Calculated properties

GGA-PBEsol predicts that Pb4Cd2Se5Te (space group P-3m1) has an elastic modulus C$_{33}$ of 81.88 GPa, an elastic modulus C$_{44}$ of 35.43 GPa, a polycrystalline Poisson's ratio ν (Hill average) of 0.299, a polycrystalline longitudinal sound velocity of 3.380 km s⁻¹, an aggregate shear-wave velocity V$_{S}$ of 1.810 km s⁻¹ and an elastic Debye temperature θ$_{D}$ of 200.6 K.
GGA-PBEsol gives α-AgAlO$_{2}$ an elastic modulus C$_{33}$ of 498.9 GPa, an elastic modulus C$_{44}$ of 21.20 GPa and a polycrystalline Poisson's ratio ν (Hill average) of 0.331.
HSE06 hybrid DFT predicts that SrMg2PtPb (space group I4mm) has an elastic modulus C$_{33}$ of 70.70 GPa, an elastic modulus C$_{44}$ of 15.66 GPa, a polycrystalline Poisson's ratio ν (Hill average) of 0.377, a polycrystalline longitudinal sound velocity of 3.113 km s⁻¹, an aggregate shear-wave velocity V$_{S}$ of 1.385 km s⁻¹ and an elastic Debye temperature θ$_{D}$ of 158.1 K.
SOGGA predicts that KRb2CuO2 (space group I4/mmm) has an elastic modulus C$_{33}$ of 97.76 GPa, an elastic modulus C$_{44}$ of 4.73 GPa, a polycrystalline Poisson's ratio ν (Hill average) of 0.339, a polycrystalline longitudinal sound velocity of 3.578 km s⁻¹, an aggregate shear-wave velocity V$_{S}$ of 1.766 km s⁻¹ and an elastic Debye temperature θ$_{D}$ of 207.0 K.
GGA-PBEsol gives ScNi2P2 (space group P-3m1) an elastic modulus C$_{33}$ of 203.9 GPa, an elastic modulus C$_{44}$ of 66.40 GPa, a direction-averaged Drude plasma frequency of 4.569 eV, a Drude ħω_p (ab-plane component) of 4.571 eV, a c-axis Drude plasma frequency of 4.564 eV and a direction-averaged resistivity scaling figure of merit (ρ$_{0λ}$) of 11.13 10⁻¹⁶ Ω m².
GGA-PBEsol gives Hf$_{2}$WGa$_{3}$ (space group R$\bar{3}$m, no. 166) an elastic modulus C$_{33}$ of 291.7 GPa, an elastic modulus C$_{44}$ of 108.2 GPa, a polycrystalline Poisson's ratio ν (Hill average) of 0.261, a polycrystalline longitudinal sound velocity of 4.754 km s⁻¹, an aggregate shear-wave velocity V$_{S}$ of 2.706 km s⁻¹ and an elastic Debye temperature θ$_{D}$ of 349.8 K.
rev-vdW-DF2 gives BaRh2GeAs (space group I4mm) an elastic modulus C$_{33}$ of 81.29 GPa, an elastic modulus C$_{44}$ of 33.89 GPa, a polycrystalline Poisson's ratio ν (Hill average) of 0.280, a polycrystalline longitudinal sound velocity of 4.113 km s⁻¹, an aggregate shear-wave velocity V$_{S}$ of 2.274 km s⁻¹ and an elastic Debye temperature θ$_{D}$ of 269.3 K.
GGA-PBEsol predicts that Sc$_{4}$O$_{2}$SbTe (space group P$\bar{6}$m2, no. 187) has an elastic modulus C$_{33}$ of 198.5 GPa, an elastic modulus C$_{44}$ of 84.87 GPa, a polycrystalline Poisson's ratio ν (Hill average) of 0.305, a polycrystalline longitudinal sound velocity of 5.545 km s⁻¹, an aggregate shear-wave velocity V$_{S}$ of 2.939 km s⁻¹ and an elastic Debye temperature θ$_{D}$ of 384.7 K.
GGA-PBEsol predicts that scheelite-type BaMoO$_{4}$ has an elastic modulus C$_{33}$ of 84.16 GPa, an elastic modulus C$_{44}$ of 27.93 GPa, a polycrystalline Poisson's ratio ν (Hill average) of 0.324, a polycrystalline longitudinal sound velocity of 4.384 km s⁻¹, an aggregate shear-wave velocity V$_{S}$ of 2.237 km s⁻¹ and an elastic Debye temperature θ$_{D}$ of 294.2 K. Experiment gives BaMoO4 (I41/a) a Debye temperature of 295 K (calorimetric, relaxation calorimetry at very low temperatures).
GGA-PBEsol gives Ag$_{2}$CaSnS$_{4}$ (space group I$\bar{4}$2m, no. 121) an elastic modulus C$_{33}$ of 48.75 GPa, an elastic modulus C$_{44}$ of 14.04 GPa and a polycrystalline Poisson's ratio ν (Hill average) of 0.420.
N12 gives CaTaO3 (space group P4/mbm) an elastic modulus C$_{33}$ of 453.7 GPa, an elastic modulus C$_{44}$ of 54.21 GPa, a maximum zone-centre phonon frequency ω$_{max}$ of the modelled cell of 688.6 cm⁻¹, a polycrystalline Poisson's ratio ν (Hill average) of 0.306, a polycrystalline longitudinal sound velocity of 6.251 km s⁻¹ and an aggregate shear-wave velocity V$_{S}$ of 3.305 km s⁻¹.
GGA-PBEsol predicts that ZrPd$_{6}$Sb (space group P4/mmm, no. 123) has an elastic modulus C$_{33}$ of 260.6 GPa, an elastic modulus C$_{44}$ of 87.99 GPa, a polycrystalline Poisson's ratio ν (Hill average) of 0.338, a polycrystalline longitudinal sound velocity of 4.936 km s⁻¹, an aggregate shear-wave velocity V$_{S}$ of 2.443 km s⁻¹ and an elastic Debye temperature θ$_{D}$ of 325.6 K.
GGA-PBEsol predicts that BaSr$_{2}$Ca$_{3}$ (space group P4/mmm, no. 123) has an elastic modulus C$_{33}$ of 17.38 GPa, an elastic modulus C$_{44}$ of 13.52 GPa, a c-axis Drude plasma frequency of 1.660 eV, a direction-averaged resistivity scaling figure of merit (ρ$_{0λ}$) of 33.28 10⁻¹⁶ Ω m², a (ρλ)_c of 35.06 10⁻¹⁶ Ω m² and a polycrystalline Poisson's ratio ν (Hill average) of 0.323.
HISS gives AgCo$_{2}$Al$_{3}$ (space group P4/mmm, no. 123) an elastic modulus C$_{33}$ of 177.1 GPa, an elastic modulus C$_{44}$ of 82.73 GPa, a polycrystalline Poisson's ratio ν (Hill average) of 0.241, a polycrystalline longitudinal sound velocity of 6.387 km s⁻¹, an aggregate shear-wave velocity V$_{S}$ of 3.732 km s⁻¹ and an elastic Debye temperature θ$_{D}$ of 526.8 K.
GGA-PBEsol gives IrIn$_{2}$ (space group I4/mcm, no. 140) an elastic modulus C$_{33}$ of 191.7 GPa, an elastic modulus C$_{44}$ of 47.55 GPa, a polycrystalline Poisson's ratio ν (Hill average) of 0.327, a polycrystalline longitudinal sound velocity of 3.834 km s⁻¹, an aggregate shear-wave velocity V$_{S}$ of 1.944 km s⁻¹ and an elastic Debye temperature θ$_{D}$ of 240.5 K.
GGA-PBEsol gives Y2SiTe (space group I41/amd) an elastic modulus C$_{33}$ of 156.8 GPa, an elastic modulus C$_{44}$ of 25.16 GPa, a polycrystalline Poisson's ratio ν (Hill average) of 0.252, a polycrystalline longitudinal sound velocity of 4.798 km s⁻¹, an aggregate shear-wave velocity V$_{S}$ of 2.762 km s⁻¹ and an elastic Debye temperature θ$_{D}$ of 307.3 K.
rVV10 gives Sn$_{2}$TiS$_{3}$Se$_{3}$ (space group P3m1, no. 156) an elastic modulus C$_{33}$ of 35.90 GPa, an elastic modulus C$_{44}$ of 8.11 GPa and a polycrystalline Poisson's ratio ν (Hill average) of 0.281.
GGA-PBEsol predicts that Sc$_{3}$PdAg$_{2}$ (space group P4/mmm, no. 123) has an elastic modulus C$_{33}$ of 125.0 GPa, an elastic modulus C$_{44}$ of 45.23 GPa, a direction-averaged Drude plasma frequency of 5.077 eV, a Drude ħω_p (ab-plane component) of 5.335 eV, a c-axis Drude plasma frequency of 4.517 eV and a direction-averaged resistivity scaling figure of merit (ρ$_{0λ}$) of 9.683 10⁻¹⁶ Ω m².
GGA-PBEsol predicts that PtGeSi (space group P$\bar{6}$2m, no. 189) has an elastic modulus C$_{33}$ of 111.4 GPa, an elastic modulus C$_{44}$ of 12.26 GPa, a polycrystalline Poisson's ratio ν (Hill average) of 0.418, a polycrystalline longitudinal sound velocity of 3.801 km s⁻¹, an aggregate shear-wave velocity V$_{S}$ of 1.427 km s⁻¹ and an elastic Debye temperature θ$_{D}$ of 190.7 K.
GGA-PBEsol gives RbLiMoO4 (space group I-4) an elastic modulus C$_{33}$ of 23.49 GPa, an elastic modulus C$_{44}$ of 7.17 GPa, a polycrystalline Poisson's ratio ν (Hill average) of 0.281, a polycrystalline longitudinal sound velocity of 3.288 km s⁻¹, an aggregate shear-wave velocity V$_{S}$ of 1.814 km s⁻¹ and an elastic Debye temperature θ$_{D}$ of 228.0 K.
GGA-PBEsol gives CaZn$_{2}$Cu$_{4}$ (space group I4/mmm, no. 139) an elastic modulus C$_{33}$ of 186.5 GPa, an elastic modulus C$_{44}$ of 29.28 GPa, a polycrystalline Poisson's ratio ν (Hill average) of 0.336, a polycrystalline longitudinal sound velocity of 4.578 km s⁻¹, an aggregate shear-wave velocity V$_{S}$ of 2.275 km s⁻¹ and an elastic Debye temperature θ$_{D}$ of 312.9 K.
GGA-PBEsol gives PbSi$_{3}$Ge$_{4}$ (space group R3m, no. 160) an elastic modulus C$_{33}$ of 118.3 GPa, an elastic modulus C$_{44}$ of 29.66 GPa, a polycrystalline Poisson's ratio ν (Hill average) of 0.283, a polycrystalline longitudinal sound velocity of 4.558 km s⁻¹, an aggregate shear-wave velocity V$_{S}$ of 2.506 km s⁻¹ and an elastic Debye temperature θ$_{D}$ of 290.4 K.
GGA-PBEsol gives BaPdBiO$_{6}$ (space group P312, no. 149) an elastic modulus C$_{33}$ of 91.41 GPa, an elastic modulus C$_{44}$ of 31.52 GPa, a polycrystalline Poisson's ratio ν (Hill average) of 0.345, a polycrystalline longitudinal sound velocity of 4.409 km s⁻¹, an aggregate shear-wave velocity V$_{S}$ of 2.146 km s⁻¹ and an elastic Debye temperature θ$_{D}$ of 284.6 K.
vdW-DF gives LaAuO (space group P4/nmm) an elastic modulus C$_{33}$ of 89.66 GPa, an elastic modulus C$_{44}$ of 10.31 GPa, a polycrystalline Poisson's ratio ν (Hill average) of 0.350, a polycrystalline longitudinal sound velocity of 3.172 km s⁻¹, an aggregate shear-wave velocity V$_{S}$ of 1.525 km s⁻¹ and an elastic Debye temperature θ$_{D}$ of 182.2 K.